formula; symmetry; case; functional; remark; highest Γ-point phonon frequency [cm^-1]; experiment
delafossite silver aluminum oxide; R-3m, No. 166; -; r2SCAN; without LO-TO splitting; 712; highest zone-centre phonon 711 cm⁻¹ (3-layer polytype, powder, Raman)
ZrTeHBr; R3m, No. 160; -; rVV10; without LO-TO splitting; 1015; -
Zn3CdAl2P2N8; P1; -; HSE06; without LO-TO splitting; 978; -
PbSi₃CGe₃; Pmm2, No. 25; -; r2SCAN; without LO-TO splitting; 749; -
TiGe; Pnma; -; PET-MAD-S 1.6 (machine-learned potential); without LO-TO splitting; 287; -
L1₁-ordered PtCu; -; at a pressure of 6 GPa; r2SCAN; without LO-TO splitting; 255; -
ScNi₅; F-43m, No. 216; ε_biax = +1.6% in the (111) plane, all other strains zero; PBEsol; without LO-TO splitting; 388; -
NiCu₂Zn; P4/mmm, No. 123; -; PBEsol; without LO-TO splitting; 262; -
Nb2WCN2; Amm2; -; r2SCAN; without LO-TO splitting; 634; -
Zr₃S₂Se₄; P3m1, No. 156; -; r²SCAN+D3(BJ); without LO-TO splitting; 324; -
InBiS₂; P2/c, No. 13; in the AlBiS₂ lattice; PBEsol; without LO-TO splitting; 394; -
W₃SnSe₄Te₄; Pmm2, No. 25; in the W₃VSe₄Te₄ lattice; r²SCAN+rVV10; without LO-TO splitting; 274; -
In₂GaAlAs₃P; Cm, No. 8; -1% equibiaxial strain in (001); MACE-MPA-0+D3(BJ) (machine-learned potential); without LO-TO splitting; 350; -
MgCd₃Se₂Te₂; Amm2, No. 38; -; r2SCAN; without LO-TO splitting; 263; -
TlSe-type In₀.₅Ga₀.₅Te; I4/mcm, No. 140; at a pressure of 4 GPa; LDA; without LO-TO splitting; 224; -
Cd₂HgZnS₄; R3m, No. 160; uniaxial [1-100] strain of +3%, laterally clamped; r2SCAN; without LO-TO splitting; 311; -
CaTl2I4; C2/m; -3.6% uniaxial strain along [010]; PBEsol; without LO-TO splitting; 188; -
Sc₄S₃O₃; C2, No. 5; in the Ti₄S₃O₃ lattice; PET-OMat-S (machine-learned potential); without LO-TO splitting; 708; -
InAu₂Sb; R-3m, No. 166; -; PET-OMAD-S (machine-learned potential); without LO-TO splitting; 132; -
B2 PdCu; -; ε_biax = -1.5% in the (111) plane, all other strains zero; PET-OMAD-S (machine-learned potential); without LO-TO splitting; 242; -
cubic calcium tin oxide; -; -; HISS; without LO-TO splitting; 781; -
Sr₂Mn₂OTe₂F₂; I4/mmm, No. 139; ε_[110] = -1%, uniaxial; HSE06; without LO-TO splitting; 373; -
CaRuRhAs₂; I-4m2, No. 119; -; PBEsol; without LO-TO splitting; 269; -
Cd5HgSe4Te2; P3m1; +4.5% uniaxial strain along [11-20], other dimensions held; PBEsol; without LO-TO splitting; 181; -